DFT results

compound  symmetry  case  functional  remark  volume [Å³/atom]  measured
tetragonal calcium nickel nitride (CaNiN)  P4/mmm, tetragonal  -  MACE-MPA-0 (machine-learned potential)  -  15  CaNiN (P42/mmc): volume 14.98 Å³/atom (diffraction)
tetragonal TaMnPd2  I4/mmm, tetragonal  -  BEEF-vdW  not the ground state  15  -
monoclinic PdNi2AuIn6  Pm, monoclinic  -  SevenNet-0 (machine-learned potential)  -  20  -
Mg4STe3  R3m  -  r2SCAN meta-GGA  -  31  -
trigonal In2Al4N5As  P3m1, trigonal  -  optPBE-vdW  -  14  -
layered lithium nickelate  R-3m, rhombohedral  at 2 GPa  MACE-MPA-0 (machine-learned potential)  -  9  -
monoclinic PdZn2  C2/m, monoclinic  -  GGA-PBEsol  -  14  -
orthorhombic Li2MgF4  Cmmm, orthorhombic  -  GGA-PBEsol  -  10  -
cubic Ba2IrPtO6  Fm-3m, cubic  -  BLYP  -  15  -
CoPtNi3Al5  P4mm  P4mm order with 9% unlike pairs  MACE-MPA-0 (machine-learned potential)  -  12  -
KIrS2  P63/mmc  -  r2SCAN meta-GGA  -  20  -
hexagonal Zr6MnSn2  P-62m, hexagonal  at 4 GPa  GGA-PBEsol  -  20  -
LiTiCoSn  F-43m  -  PET-OMat-S (machine-learned potential)  -  14  -
orthorhombic BaCoO2  Cmme, orthorhombic  -0.75% biaxial strain in the (010) plane  SevenNet-0 (machine-learned potential)  -  16  unstrained BaCoO2 (P3121): volume 16.62 Å³/atom (diffraction)
trigonal VSn2S4Se2  P-3m1, trigonal  -  r2SCAN+D3(BJ)  -  22  -
TcPt3O6  Cmmm  -  r2SCAN meta-GGA  -  11  -
trigonal Sr2ZnH6  P-3m1, trigonal  -  r2SCAN meta-GGA  -  11  -
cubic MnRuRhGe  F-43m, cubic  -1% biaxial strain in the (001) plane  r2SCAN meta-GGA  -  13  -
cubic CaSnF6  Fm-3m, cubic  -  SevenNet-0 (machine-learned potential)  -  19  -
MgTa2S4  Imm2  at 4 GPa  DFT-LDA  -  17  -
tetragonal Ca3Fe2O5Cl2  I4/mmm, tetragonal  -  r2SCAN meta-GGA  -  14  -
rhombohedral In2Ga3P4Sb  R3m, rhombohedral  -  r2SCAN meta-GGA  -  24  -
orthorhombic La4PtZn2Pd  Pmm2, orthorhombic  -  GGA-PBEsol  -  25  -
Cu2CdSnTe4  Aem2  -  PET-OMAD-S (machine-learned potential)  -  30  -